Calculated properties

When MnIrO4 [P2/m] is calculated with rVV10, the ρ_calc is 7.485 g/cc, the average nearest-neighbor distance is 1.959 Å, the lattice parameter along the a axis is 4.644 Å, the b lattice parameter is 3.055 Å, the lattice parameter c is 5.230 Å and the conventional unit cell angle β is 111.5 degrees.
When Ti3TaCo4Si4 [Pmm2] is calculated with PBEsol, the ρ_calc is 7.325 g/cc, the average nearest-neighbor distance is 2.495 Å, the lattice parameter along the a axis is 3.350 Å, the b lattice parameter is 3.738 Å, the lattice parameter c is 12.18 Å and the mean Si-site bond distance (CN = 12) is 2.662 Å.
Experimentally, PtSb2 (Pa-3) has a density of 10.91 g/cm³ (geversite, pyrite type) and a = 6.43 Å (powder X-ray diffraction with silicon standard). We ran r2SCAN on pyrite-type PtSb2 [Pa-3] and found that its ρ_calc is 10.60 g/cc, its average nearest-neighbor distance is 2.696 Å, its lattice parameter along the a axis is 6.501 Å and its mean Sb-site bond distance (CN = 4) is 2.724 Å.
When Al7PSb6 [I-4m2] is calculated with HSE06, the ρ_calc is 4.038 g/cc, the average nearest-neighbor distance is 2.616 Å, the lattice parameter along the a axis is 4.292 Å, the lattice parameter c is 42.44 Å and the mean P-site bond distance (CN = 4) is 2.475 Å.
We ran r2SCAN on Zr5IrGa2 [I4/mmm] and found that its ρ_calc is 8.530 g/cc, its average nearest-neighbor distance is 2.897 Å, its lattice parameter along the a axis is 4.891 Å, its lattice parameter c is 12.82 Å and its mean Zr-site bond distance (CN = 14) is 3.114 Å.
When Al4PNSb2 [I-42m] is calculated with r2SCAN, the ρ_calc is 3.938 g/cc, the average nearest-neighbor distance is 2.191 Å, the lattice parameter along the a axis is 5.529 Å, the lattice parameter c is 21.88 Å and the mean N-site bond distance (CN = 4) is 1.970 Å.
When CuCoCl3 [Cmc21] is calculated with r2SCAN+D3(BJ), the ρ_calc is 3.628 g/cc, the average nearest-neighbor distance is 2.259 Å, the lattice parameter along the a axis is 3.583 Å, the b lattice parameter is 19.57 Å, the lattice parameter c is 5.975 Å and the mean Cu-site bond distance (CN = 5) is 2.467 Å.
When ordered CaIn0.8Al0.2 [P4/mmm] is calculated with r2SCAN, the ρ_calc is 4.104 g/cc, the average nearest-neighbor distance is 3.293 Å, the lattice parameter along the a axis is 3.812 Å, the lattice parameter c is 19.12 Å and the mean first-shell distance at the In site is 3.455 Å.
We ran PBEsol on ErHf2Ga4 [I4/mmm] and found that its ρ_calc is 10.05 g/cc, its average nearest-neighbor distance is 2.742 Å, its lattice parameter along the a axis is 6.780 Å, its lattice parameter c is 5.773 Å and its mean Hf-site bond distance (CN = 10) is 2.855 Å.
We ran r2SCAN on W2Nb2C3 [C2/m] and found that its ρ_calc is 11.70 g/cc, its average nearest-neighbor distance is 2.146 Å, its lattice parameter along the a axis is 10.15 Å, its b lattice parameter is 3.095 Å, its lattice parameter c is 5.387 Å and its conventional unit cell angle β is 98.48 degrees.
When Fe9Al2Si [P-3m1] is calculated with PBEsol, the ρ_calc is 7.068 g/cc, the average nearest-neighbor distance is 2.511 Å, the lattice parameter along the a axis is 5.060 Å, the lattice parameter c is 6.194 Å and the mean Si-site bond distance (CN = 12) is 2.517 Å.
We ran r2SCAN on PbHg3STe3 [R3m] and found that its ρ_calc is 7.134 g/cc, its average nearest-neighbor distance is 2.787 Å, its lattice parameter along the a axis is 4.531 Å, its lattice parameter c is 48.06 Å and its mean Pb-site bond distance (CN = 4) is 3.152 Å.
We ran r2SCAN on ordered Cd0.125Hg0.375Zn0.5Te [P3m1] and found that its ρ_calc is 6.492 g/cc, its average nearest-neighbor distance is 2.713 Å, its lattice parameter along the a axis is 4.476 Å, its lattice parameter c is 29.44 Å and its mean Te-site bond distance (CN = 4) is 2.750 Å.
We ran r2SCAN on Pb4CdSe5 [I4/mmm] and found that its ρ_calc is 7.806 g/cc, its average nearest-neighbor distance is 2.896 Å, its lattice parameter along the a axis is 4.334 Å, its lattice parameter c is 30.25 Å and its mean Se-site bond distance (CN = 6) is 3.053 Å.
When Nd2CuO4 (I4/mmm) is measured, the density is 7.3 g/cm³ (tetragonal) and a = 3.944 Å (tetragonal). When neodymium copper oxide (Nd2CuO4) [I4/mmm] is calculated with PBEsol, the ρ_calc is 7.751 g/cc, the average nearest-neighbor distance is 2.148 Å, the lattice parameter along the a axis is 3.895 Å, the lattice parameter c is 11.75 Å and the mean Nd-site bond distance (CN = 4) is 2.298 Å.
When Fe4Co3Pt [I4/mmm] is calculated with PBEsol, the ρ_calc is 10.62 g/cc, the average nearest-neighbor distance is 2.444 Å, the lattice parameter along the a axis is 3.822 Å, the lattice parameter c is 12.74 Å and the mean Pt-site bond distance (CN = 12) is 2.606 Å.
We ran r2SCAN on Zn3Hg3Se5Te [C2/m] and found that its ρ_calc is 7.944 g/cc, its average nearest-neighbor distance is 2.608 Å, its lattice parameter along the a axis is 12.96 Å, its b lattice parameter is 5.592 Å, its lattice parameter c is 8.067 Å and its conventional unit cell angle β is 109.3 degrees.
When aluminium monoselenide (AlSe) [P63mc] is calculated with r2SCAN+D3(BJ), the ρ_calc is 3.528 g/cc, the average nearest-neighbor distance is 2.443 Å, the lattice parameter along the a axis is 3.742 Å, the lattice parameter c is 32.90 Å and the mean Al-site bond distance (CN = 4) is 2.475 Å.
When CdHg3Se2Te2 [Cmm2] is calculated with r2SCAN, the ρ_calc is 7.214 g/cc, the average nearest-neighbor distance is 2.722 Å, the lattice parameter along the a axis is 9.029 Å, the b lattice parameter is 9.031 Å, the lattice parameter c is 6.365 Å and the mean Cd-site bond distance (CN = 4) is 2.753 Å.
When Ta2Sn [P63/mmc] is calculated with r2SCAN, the ρ_calc is 14.10 g/cc, the average nearest-neighbor distance is 2.793 Å, the lattice parameter along the a axis is 4.813 Å, the lattice parameter c is 5.640 Å and the mean first-shell distance at the Ta site is 3.028 Å.
When BaAgCl6 [C2/m] is calculated with PBEsol, the ρ_calc is 3.786 g/cc, the average nearest-neighbor distance is 2.527 Å, the lattice parameter along the a axis is 7.539 Å, the b lattice parameter is 9.466 Å, the lattice parameter c is 6.030 Å and the conventional unit cell angle β is 111.0 degrees.
We ran HSE06 on Mg3Se2Te [P3m1] and found that its ρ_calc is 3.471 g/cc, its average nearest-neighbor distance is 2.606 Å, its lattice parameter along the a axis is 4.319 Å, its lattice parameter c is 10.61 Å and its mean Mg-site bond distance (CN = 4) is 2.651 Å.
When Au2SiSe2S [Cmc21] is calculated with r2SCAN, the ρ_calc is 6.432 g/cc, the average nearest-neighbor distance is 2.293 Å, the lattice parameter along the a axis is 13.24 Å, the b lattice parameter is 8.166 Å, the lattice parameter c is 5.845 Å and the mean Au-site bond distance (CN = 4) is 2.692 Å.
When unstrained TiH2 (fcc, Fm-3m) is measured, the density is 3.752 g/cm³. We ran r2SCAN on fluorite-type titanium(II) hydride ([110] axis strained uniaxially by +2%) and found that its ρ_calc is 3.883 g/cc, its average nearest-neighbor distance is 1.906 Å, its minimum distance from Ti to its nearest neighbors is 1.906 Å, its longest center-to-vertex distance in the Ti coordination polyhedron is 1.911 Å and its mean ε_trans is -1.147 %.